First-principles data

* tin (Sn) (space group Pm-3m): r²SCAN theoretical density 6.886 g/cm3, average nearest-neighbor distance 3.059 Å, cell parameter a 3.059 Å, average of the 6 shortest interatomic distances from the Sn site 3.059 Å; vs measured: Sn (A5, I41/amd): density 7.3 g/cm³ (298 K)
* h-boron nitride (space group P63/mmc), (0001) plane strained biaxially by -4.5%, remaining dimensions unchanged: GFN1-xTB (tight binding) calculated lowest direct band-gap energy E_dir 3.724 eV; vs measured: BN (hexagonal layered, P63/mmc): smallest direct gap 6.36 eV (film, 300 K, photocurrent excitation spectroscopy)
* Cr2Mn2Sb2O9 (space group P-3c1): PBE+U highest spin moment of any atom 4.590 μ_B
* BaCaVO4 (space group I4mm): r²SCAN (remark: doubtful: it includes the strain energy of another functional's geometry) ΔH_f -2.94 eV atom⁻¹
* Ti2MoN3 (space group I4/mmm), at 4 GPa: GGA-PBEsol mean atomic volume 9.4 Å³ per atom
* Bi2Te2S, ultrathin sheet, uniaxial strain ε_xx = +1.2%, x ∥ shortest lattice vector: GGA-PBE average nearest-neighbor distance 3.037 Å, vertical distance between the top and bottom atoms 7.055 Å, smallest first-neighbour distance of bismuth 3.029 Å, largest Bi–ligand distance in the first coordination shell 3.056 Å, in-plane transverse strain -0.276 %
* lanthanum digermanide (LaGe2) (space group I4/mmm): GGA-PBEsol mean atomic volume 25.7 Å³ per atom
* W2MoO9 (space group Cmmm), under uniaxial strain of -0.75% in the [001] direction: GGA-PBEsol largest O–ligand distance in the first coordination shell 1.909 Å, average Poisson strain 0.056 %
* Cr4CN3 (space group Pm-3m), at 7.5 GPa: r²SCAN net spin moment 1.31 μB/atom
* VSTe (space group P-3m1): DFT-LDA (remark: doubtful) ΔH_f -0.70 eV atom⁻¹
* t-zirconia: DFT-LDA mean atomic volume 10.7 Å³ per atom; vs measured: volume 11.16 Å³/atom (diffraction)
* Zr2MoN3 (space group P-3m1): GGA-PBE density of states within about 0.2 eV of the Fermi energy 0.498 states/eV per atom
* Na2SnCPO7 (space group P21/m), at the lattice parameters of Na2SnCAsO7: DFT-LDA density of states within about 0.4 eV of the Fermi energy 0.170 states/eV per atom
* InB3N4 (space group Imm2): PBE+D3(BJ) mean atomic volume 11.5 Å³ per atom
* Pb2SnNbO6 (space group P4/mmm), at 15 GPa: GGA-PBE density of states within about 0.2 eV of the Fermi energy 0.390 states/eV per atom
* Bi3SbTe6 (space group R3m), (001) in-plane biaxial strain of -0.5%: PET-OMat-S+D3(BJ) (machine-learned potential) mean atomic volume 33.3 Å³ per atom